Calculated properties

DFT-PBE run on B₄CrHf (#65) finished: magnetic moment per atom = 0.00 μB/atom
DFT-r2SCAN run on antifluorite lithium telluride (#225) finished: magnetic moment per atom = 0.00 μB/atom
DFT-r2SCAN run on Li₂O₄ScTm (#166) (remark: 4f moments left out) finished: magnetic moment per atom = 0.00 μB/atom
DFT-r2SCAN run on TiV2Si3 (P63/mmc) finished: volume = 14.1 A^3/atom
DFT-PBE run on MoPt (#51) finished: magnetic moment per atom = 0.00 μB/atom
DFT-r2SCAN run on P₂RuSrZn (#129) finished: ρ_calc = 5.41 g/cm^3, E_compound − E_competing phases = 52 meV atom⁻¹, energy of cohesion = 4.16 eV per atom, Fermi-level density of states = 0.25 per eV per atom
PBEsol+DMFT at 600 K run on CrO₆SbTi (#102) finished: spectral weight on magnetic ions normalised to the total at the poorer edge of the DMFT energy gap, assigned 0 if there is no gap or a broad band sets it = 7 %, mean long-time local moment on chromium in dynamical mean-field theory = 2.9 Bohr magnetons
DFT-r2SCAN run on AlBMo MAB phase (#63) finished: −ΔE for reaction with Fe(s) = 0.11 eV per atom, first-stage gravimetric Fe uptake capacity = 146.1 %
DFT-r2SCAN run on KInI2 (R-3m) finished: enthalpy of formation = -1.10 eV per atom
DFT-r2SCAN run on Ru2VGe (Fm-3m) finished: site magnetic moment (max.) = 1.04 Bohr magnetons, saturation magnetic polarisation J_s = 0.22 T, Fermi-level spin polarization magnitude = 98 %, energy change from FM to the most stable non-FM ordering = 4 meV per magnetic atom
the learned potential PET-OMATPES, at its own relaxed structure and not DFT's run on BiF₈Mn (#5) finished: volume after relaxation with a machine learning potential = 13.76 A^3/atom, MLIP formation energy (MLIP-relaxed structures) = -2.317 eV per atom, formation energy with respect to competing phases, with relaxations and energies from the same ML interatomic potential = 63 meV atom⁻¹
DFT-r2SCAN run on Ni2FeO4 (Fd-3m) finished: ρ_calc = 5.73 g/cm^3, E_compound − E_competing phases = -11 meV atom⁻¹, energy of cohesion = 4.98 eV per atom, Fermi-level density of states = 0.37 per eV per atom
PBEsol, harmonic run on cesium hexachloroniobate(V) (#216) finished: lowest zone-centre optic phonon wavenumber calculated with PBEsol (negative when imaginary) = 33 cm^-1, ω_max(Γ) (PBEsol, no NAC) = 357 cm^-1, lowest phonon frequency at cell-doubling q-points (PBEsol, negative if imaginary) = 14 cm^-1, most negative imaginary-mode wavenumber calculated with the PBEsol functional (0 if none) = 0 cm^-1, maximum lattice vibrational frequency at the PBEsol level = 378 cm^-1, average phonon wavenumber in GGA-PBEsol = 149 cm^-1
r2SCAN+U run on barium ferromolybdate (#139) finished: volume = 13.5 A^3/atom; vs experiment: Ba2FeMoO6 (Fm-3m): volume = 13.13 Å³/atom (diffraction)
r2SCAN+rVV10 run on Cl₅PbY (#14) finished: ρ_calc = 4.49 g/cm^3, E_compound − E_competing phases = 2 meV atom⁻¹, energy of cohesion = 4.17 eV per atom
DD-r2SCANH with spin-orbit coupling run on Cs₂F₇Li₂Rb₃ (#139) finished: calculated energy gap = 10.45 eV